Na2PdH4 in I4/mmm was studied in r2SCAN, where its net spin moment equals 0.00 μB per atom.

FeSbO4 in Cmmm was studied in r2SCAN, where its net spin moment equals 0.00 μB per atom.

Sn2OTe in P21/m was studied in r2SCAN+rVV10, where its calculated smallest valence-to-conduction band separation at the same k-point equals 0.73 eV.

Within r2SCAN, natisite-type Li<sub>2</sub>TiSiO<sub>5</sub> is found to have a modulus of rigidity (G) of 68.6 GPa and a tensile modulus of 171 GPa.

Within r2SCAN+rVV10, ordered ZnTe<sub>0.8</sub>S<sub>0.2</sub> in I-4m2 is found to have an average volume per atom of 26.2 Å³ per atom.

Within r2SCAN+U, AgCoF<sub>5</sub> in C2/m is found to have an average volume per atom of 14.2 Å³ per atom. In the lab, AgCoF5 (C2/c) shows a volume of 13.41 Å³/atom (293 K, diffraction).

Mg<sub>4</sub>TiGe<sub>3</sub>O<sub>12</sub> in P1 was studied in HSE06, where its ΔH<sub>f</sub> equals -2.42 eV/atom.

Cr(IO<sub>3</sub>)<sub>3</sub> in P6<sub>3</sub> was studied in r2SCAN (remark: the magnetic order is undecided), where its net spin moment equals 0.23 μB per atom.

Within PBE, BaU<sub>2</sub>Te<sub>6</sub> in Amm2 is found to have a ΔH<sub>f</sub> of -0.85 eV/atom.

Within r2SCAN, LaGdAu2Ge2 in P3m1 is found to have a modulus of rigidity (G) of 44.7 GPa and a tensile modulus of 115 GPa.

brown-phase BaLa<sub>2</sub>CuO<sub>5</sub> was studied in r2SCAN, where its ΔH<sub>f</sub> equals -2.88 eV/atom.

TaCoB in Pnma was studied in PBE, where its modulus of rigidity (G) equals 165 GPa and its tensile modulus equals 415 GPa.